HfZrO₂ (#174)
functional: r2SCAN meta-GGA
compression modulus: 216 GPa

SrPbO2F2 (P-4m2)
functional: r2SCAN meta-GGA
compression modulus: 88 GPa

InAlS3 (Cc)
functional: r2SCAN meta-GGA
compression modulus: 27 GPa

ZrGa₂ (#65)
functional: r2SCAN meta-GGA
compression modulus: 109 GPa

layered LiNbO₂
functional: r2SCAN meta-GGA
compression modulus: 167 GPa

SrRuS2 (R-3m)
functional: r2SCAN meta-GGA
compression modulus: 103 GPa

PaON (Pnma)
functional: r2SCAN meta-GGA
compression modulus: 188 GPa

LiSiBO₄ (#82)
functional: r2SCAN meta-GGA
compression modulus: 102 GPa

double perovskite Ba₂YNbO₆
functional: r2SCAN meta-GGA
compression modulus: 148 GPa

HfNF (#166)
functional: r2SCAN meta-GGA
compression modulus: 200 GPa

ThNF (#62)
functional: r2SCAN meta-GGA
compression modulus: 115 GPa

hexagonal WC
functional: r2SCAN meta-GGA
compression modulus: 405 GPa
expt.: bulk modulus = 384 GPa (WC-type (Bh), given as compressive modulus)

O3-NaCoO₂ (#166)
functional: r2SCAN meta-GGA
compression modulus: 160 GPa

LiAl2PN4 (I-42m)
functional: r2SCAN meta-GGA
compression modulus: 188 GPa

β-PtO2 (Pnnm)
functional: r2SCAN meta-GGA
compression modulus: 237 GPa
expt.: PtO2 (Pa-3): bulk modulus = 314 GPa

La₃CuGeSe₇ (#173)
functional: r2SCAN meta-GGA
compression modulus: 55 GPa

Al₃BO₆ (#4)
functional: r2SCAN meta-GGA
compression modulus: 228 GPa

Zr₁₂P₁₃Se₁₁ (#25)
functional: r2SCAN+rVV10
compression modulus: 101 GPa

SrPd (#221)
functional: r2SCAN+rVV10
compression modulus: 50 GPa

DyIrSi3 (I4mm)
functional: r2SCAN meta-GGA
compression modulus: 141 GPa

beta-MnO2 (P42/mnm)
functional: r2SCAN+U
compression modulus: 250 GPa
expt.: bulk modulus = 260 GPa (pyrolusite, isothermal)

Tl₂Sn₃O₇ (#2)
functional: r2SCAN meta-GGA
compression modulus: 52 GPa

TaSbO₅ (#2)
functional: r2SCAN meta-GGA
compression modulus: 140 GPa

K₇AgSc₈Cl₁₆F₁₆ (#42)
functional: r2SCAN meta-GGA
compression modulus: 22 GPa

NaTaN₂ (#166)
functional: r2SCAN meta-GGA
compression modulus: 147 GPa

CaUO₄ (#166)
functional: r2SCAN meta-GGA
compression modulus: 154 GPa

Th3P4 (I-43d)
functional: r2SCAN meta-GGA
compression modulus: 111 GPa
expt.: bulk modulus = 126 GPa

wurtzite GaN (P63mc)
functional: r2SCAN meta-GGA
compression modulus: 197 GPa
expt.: bulk modulus = 210 GPa (wurtzite, 300 K, adiabatic, from the measured elastic constants)

HgUO4 (Cmmm)
functional: r2SCAN+rVV10
compression modulus: 86 GPa

DyLuS3 (Pnma)
functional: r2SCAN meta-GGA
compression modulus: 90 GPa

MgGeTeO₆ (#163)
functional: r2SCAN+rVV10
compression modulus: 144 GPa

ZnBeS₂ (#26)
functional: r2SCAN meta-GGA
compression modulus: 87 GPa